First-principles data

r2SCAN+rVV10 predicts that Sr2Bi5O8Cl3 (space group P4mm) has an average volume per atom of 18.5 Å³/atom.
r2SCAN+rVV10 gives RbBaBiSnTe4Se (space group Cmc21) a magnetization M of 0.00 μB/atom.
r2SCAN+rVV10 predicts that NaCuFe2O4 (space group P21) has a highest magnetic moment on any atom of 3.48 μB, a magnetization of 0.00 T and an energy by which FM order is favored over the best competing order of -415 meV per magnetic atom.
r2SCAN+U predicts that Rb2CrF4 (space group I4/mmm) has a magnetization M of 0.00 μB/atom.
r2SCAN gives CrP (space group Pnma) a formation energy from the elements of -0.57 eV/atom. When it is measured, the formation enthalpy is -106.7 kJ/mol (298 K, relative to red phosphorus).
r2SCAN+rVV10 predicts that KAlS2 (space group I-42d) has a formation energy from the elements of -1.48 eV/atom.
a learned potential, on a structure that the potential relaxed and DFT didn't gives V2Mo3O14 (space group P-1) a mean atomic volume of the structure optimised with a machine-learned potential and not with DFT of 13.09 Å³/atom, an energy of formation ΔEf from a machine-learned interatomic potential at the geometry optimized with that potential rather than DFT of -2.030 eV/atom and an energy relative to competing phases from a machine-learning potential, on a geometry optimized with the potential but not with DFT of 61 meV/atom.
r2SCAN gives L10 VIr an average volume per atom of 13.7 Å³/atom. When VIr (P4/mmm) is measured, the volume is 13.79 Å³/atom (diffraction).
HSE06 gives NaBa2O (space group Cmme) a theoretical bandgap of 0.00 eV.
r2SCAN gives LuGaF6 (space group Fm-3m) a theoretical bandgap of 6.71 eV.
r2SCAN predicts that NaBi2VO6 (space group P21) has a formation energy from the elements of -1.93 eV/atom.
PBE predicts that EuGdAlO4 (space group I4mm) has a magnetization M of 0.00 μB/atom.
PBE predicts that full-Heusler Co2HfSi has a formation energy from the elements of -0.55 eV/atom.
r2SCAN gives Li5B3O4F6 (space group P1) a theoretical density of 2.66 g/cm³ and a cohesive energy per atom of 5.26 eV/atom.
r2SCAN+rVV10 gives RbSbO3 (space group Pn-3) a theoretical bandgap of 2.65 eV.
PBEsol gives BaCaMnH7 (space group P-421m) a formation energy from the elements of -0.45 eV/atom.
r2SCAN predicts that Re4CoAl3 (space group P4/mmm) has a formation energy from the elements of -0.35 eV/atom.
r2SCAN+rVV10 predicts that Rb2HgS2 (space group Pa-3) has a theoretical density of 3.68 g/cm³ and a cohesive energy per atom of 2.63 eV/atom.
r2SCAN+rVV10 predicts that Ta3VTe2 (space group P4mm) (spin polarization neglected) has a formation energy from the elements of -0.20 eV/atom.
r2SCAN gives LuW (space group Fd-3m) a magnetization M of 0.00 μB/atom.
PBE predicts that Mg2PdIn (space group Fm-3m) has a formation energy from the elements of -0.36 eV/atom.
r2SCAN predicts that SrAu3Ga2 (space group P6/mmm) has a theoretical bandgap of 0.00 eV.
HSE06+D3 predicts that HgTl2O (space group R-3m) has an average volume per atom of 23.6 Å³/atom.
PBE gives LiCrSi2O6 pyroxene (space group C2/c) a highest magnetic moment on any atom of 2.33 μB, a magnetization of 0.00 T and an energy by which FM order is favored over the best competing order of -7 meV per magnetic atom. In the lab, LiCrSi2O6 (monoclinic pyroxene, low-temperature, P21/c) shows an ordered moment of 2.06 μB (powder, for Cr, neutron diffraction).